Simulation summary

The (010) surface of NiCu5 (Amm2) (3.8 Å film) was studied in vdW-DF2, where its DOS near EF (about ±0.2 eV) equals 0.440 states/eV per atom, its spin polarization P close to the Fermi level equals -17.77 % and its largest on-site spin moment equals 0.473 μB.
Sr on the In site (SrIn) (site 2 of 2) in bixbyite In2O3 (1 in 16) was studied in PBEsol, where its theoretical width of the largest electronic gap close to EF equals 1.140 eV and its theoretical gap between the highest occupied and lowest unoccupied levels equals 0.000 eV. Measurements on undoped In2O3 (bixbyite, Ia-3) find an optical gap of 3.71 eV.
Within PBEsol, the (100) surface of YNi2B2C (I4/mmm, tetragonal) (3.5 Å film) is found to have a DOS near EF (about ±0.2 eV) of 0.538 states/eV per atom.
Within PBEsol, the (110) surface of MgIrRhAl (F-43m, cubic) (6.4 Å film) (remark: doubtful) is found to have a DOS near EF (about ±0.2 eV) of 0.713 states/eV per atom.
Within LDA, I on the Cl site (ICl) in a sheet of ScOCl (1 in 8) (remark: doubtful) is found to have an EA of 4.27 eV.
Within PBEsol, a film with its surfaces parallel to the (010) planes of Al5P3As2 (about 8 Å thick ({110} on the underlying cubic axes)) is found to have a cell parameter a of 9.627 angstrom, a unit-cell edge length b of 13.03 angstrom, an average nearest-neighbor distance ⟨dNN⟩ of 2.359 angstrom and a distance between the outermost atomic planes of 6.476 angstrom.
Within HSE06, the (11-20) surface of Bi (P6_3/mmc, hexagonal) (10.7 Å film) (remark: doubtful: it includes the strain energy of another functional's geometry) is found to have an E_surf of 0.17 J/m2. Measurements on Bi (phase not stated) find a mean surface energy of 0.55 J/m² (523 K).
A film with its surfaces parallel to the (001) planes of TiZnBi (about 14 Å thick ({001} on the underlying tetragonal axes), with Sb for the outermost Bi) was studied in r2SCAN, where its vacuum work function equals 4.43 eV.
Cd on the W site (CdW) (6-fold site) in W5Si3 (C2/c, monoclinic) (1 in 20) was studied in r²SCAN+SOC, where its DOS near EF (about ±0.4 eV) equals 0.535 states/eV per atom.
Within LDA, the (100) surface of La3Ni2Ge2 (Immm, orthorhombic) (10.6 Å film) is found to have a DOS near EF (about ±0.2 eV) of 0.818 states/eV per atom.
The (100) surface of MoAl4 (I4/m, tetragonal) (6.5 Å film) was studied in HISS, where its theoretical energy band gap equals 0.00 eV.
The (10-10) surface of Ta3W4Mo2 (P-3m1, trigonal) (7.8 Å film) was studied in SCAN+rVV10, where its DOS near EF (about ±0.2 eV) equals 0.872 states/eV per atom.
Within r2SCAN, SrMg2Ag2Sn2 (R-3m, rhombohedral) is found to have a DOS near EF (about ±0.4 eV) of 0.221 states/eV per atom.
A neutral Br interstitial (Br_i) in CsMgBr3 (P6_3/mmc, hexagonal) (30-atom cell, from the pure elements) was studied in LDA (remark: doubtful: it includes the strain energy of another functional's geometry), where its formation energy E_f equals 0.52 eV.
The (10-10) surface of Mg2RhAl3 (P6_3/mmc, hexagonal) (9.1 Å film) was studied in PET-OMat-S (machine-learned potential), where its E_surf equals 0.86 J/m2.
delafossite ScCuO2 (R-3m) was studied in BEEF-vdW, where its theoretical width of the largest electronic gap close to EF equals 2.420 eV and its theoretical gap between the highest occupied and lowest unoccupied levels equals 2.420 eV. Measurements on it find an optical gap of 3.88 eV (3-layer polytype, powder, UV-vis absorption spectra).